First-principles data

At the DFT-HSE06 level, a (10-10)-oriented intermetallic Ni3Au2CuSn6 surface (P-3m1) (7.0 Å thin film) shows a calculated VBM–CBM gap of 0.0 eV.

At the GAM level, the (100) surface of SrLaGaO4 (I4mm) (9.6 Å film) shows a calculated VBM–CBM gap of 2.6 eV.

According to DFT-PBEsol, ordered SnCd0.75Hg0.25S2 (P-3m1) has a calculated VBM–CBM gap of 0.0 eV.

According to HSE06+D3, a free-standing 2D crystal of Mg2Al2S3Te2 (P-3m1) (2L) has a calculated VBM–CBM gap of 3.1 eV.

According to DFT-HSE06, a (110)-oriented intermetallic Au2Al surface (Fm-3m) (8.5 Å thin film) has a calculated VBM–CBM gap of 0.0 eV. Experimentally, bulk Au2Al (phase not stated) has a band gap of 0 eV (metallic, no gap).

According to DFT-PBEsol, the (11-20) facet of barium manganese platinum oxide (BaMnPtO6) (P312) (5.1 Å thin film) (remark: doubtful: the gap is so narrow that the bands may be crossed or inverted) has a calculated VBM–CBM gap of 0.1 eV.

According to PBEsol+D3(BJ), indium antimonide (InSb) (P42/mnm) has a calculated VBM–CBM gap of 0.0 eV. As measured, InSb (cubic, F-43m) has a band gap of 0.18 eV (300 K).

According to DFT-PBEsol, zinc tantalum vanadium oxide (ZnTaVO6) (Cm) has a calculated VBM–CBM gap of 2.2 eV.

According to DFT-HSE06, the (010) facet of titanium cobalt nickel silicide (Ti2CoNiSi2) (Pmc21) (13.8 Å thin film) has a calculated VBM–CBM gap of 0.0 eV.

According to DFT-r2SCAN, a (110)-oriented film of intermetallic Ca5PdAu4 (roughly 8 Å in thickness, outermost Au sites occupied by Li) has a calculated VBM–CBM gap of 0.0 eV.

According to DFT-HSE06, NbAl2W12 (I4/m) has a calculated VBM–CBM gap of 0.0 eV.

At the DFT-r2SCAN level, a (110)-oriented CuBiSF2 surface (Cmcm) (7.3 Å thin film) shows a calculated VBM–CBM gap of 2.3 eV.

At the rVV10 level, a sheet of Ge4SSe3 (P21/m) (2 layers) shows a calculated VBM–CBM gap of 1.2 eV. In the lab, GeS0.25Se0.75 (alloy, Pnma) shows a band gap of 1.27 eV (nanostructure, diffuse reflectance).

According to HSE12, intermetallic TiNb2Ru3 (P-3m1) has a calculated VBM–CBM gap of 0.0 eV.

According to DFT-r2SCAN, a (11-20)-oriented intermetallic Co2PtNiCu4 surface (P3m1) (6.4 Å thin film) has a calculated VBM–CBM gap of 0.0 eV.

At the DFT-HSE06 level, InGeGaTe3 (Fmm2) shows a calculated VBM–CBM gap of 0.0 eV.

At the DFT-HSE06 level, V2TiO5 (Cmcm) shows a calculated VBM–CBM gap of 1.8 eV.

At the DFT-HSE06 level, a (11-20)-oriented intermetallic MgYAu2Zn2 surface (P-3m1) (4.4 Å thin film) shows a calculated VBM–CBM gap of 0.0 eV.

At the DFT-HSE06 level, intermetallic Fe2Co5Ni5 (C2/m) shows a calculated VBM–CBM gap of 0.0 eV.

At the DFT-PBEsol level, a (11-20)-oriented film of Ca2SF2 (around 10 Å in thickness, indices relative to the ordered structure's axes, outermost Ca exchanged for Pb) shows a calculated VBM–CBM gap of 2.3 eV.

According to HISS, the (100) surface of W4Mn (I4/m) (3.4 Å film) has a calculated VBM–CBM gap of 0.0 eV.

According to HISS, the (010) facet of silver gold gallium fluoride (Ag2AuGaF6) (C2/m) (8.5 Å thin film) has a calculated VBM–CBM gap of 4.0 eV.

At the HSE12s level, the (001) surface of NiTi (P21/m) (13.9 Å film) shows a calculated VBM–CBM gap of 0.0 eV. Measurements on bulk NiTi (martensite, P21/m) find a band gap of 0 eV (metallic, no gap).

At the DFT (LDA) level, Ag2HgGeTeS3 (P1) shows a calculated VBM–CBM gap of 0.3 eV.